According to rSCAN, monoclinic cesium yttrium nickel arsenide CsYNi4As4 [C2/m] has a calculated band gap of 0.00 eV.

At the PBE0@PBE level, trigonal In2AlP2As [P3m1] shows a calculated band gap of 1.84 eV.

According to PBE+D3(BJ), LiBiGe2O6 [P4/mmm] has a calculated band gap of 0.31 eV.

According to AM05, rhombohedral yttrium indium nitride YInN2 [R-3m] has a calculated band gap of 1.69 eV.

At the DFT-LDA level, Ru5Co [P-6m2] shows a calculated band gap of 0.00 eV.

Measurements on RbC8 (Fddd) find a band gap of 0 eV (a metal, no gap). At the DFT-LDA level, hexagonal rubidium graphite (RbC8) [P6/mmm] shows a calculated band gap of 0.00 eV.

At the r²SCAN level, tetragonal manganese copper telluride MnCuTe2 [P4/mmm] shows a calculated band gap of 0.00 eV.

Experimentally, PtO2 (P-3m1) has a band gap of 1.8 eV (nanostructure, quoted from Jin et al.). At the AM05 level, beta-platinum(IV) oxide (+2.4% (001) biaxial strain) shows a calculated band gap of 0.48 eV.

According to HSE06@PBE, tetragonal CLLC (Cs2LiLaCl6) [P4/mmm] (P4/mmm chemical order, 33% hetero-pairs) has a calculated band gap of 4.51 eV.

At the SCAN level, rhombohedral Ga2AsBi [R3m] shows a calculated band gap of 0.00 eV.

According to GGA-PBE, a sheet of LuLaTe6 (-1.2% biaxial strain in its plane) has a calculated band gap of 0.00 eV.

According to r²SCAN, trigonal VNbCN [P3m1] ((0001) in-plane biaxial strain of +3%, no out-of-plane cell relaxation) has a calculated band gap of 0.00 eV.

According to GGA-PBE, tetragonal strontium ruthenium niobium oxide Sr2RuNbO6 [I4/m] ((001) in-plane biaxial strain of -4.5%, no out-of-plane cell relaxation) has a calculated band gap of 0.00 eV.

According to r²SCAN, rhombohedral Mg2TiSiO6 [R3] has a calculated band gap of 3.83 eV.

At the DFT-LDA level, MgCdZn2O4 [Cm] shows a calculated band gap of 0.76 eV.

According to HSE06@PBE, monoclinic lanthanum lutetium fluoride LaLuF6 [P2/m] (+2.4% [010] uniaxial strain, lateral dimensions fixed) (remark: doubtful: the result may have an error that comes from the set-up or the analysis) has a calculated band gap of 10.94 eV.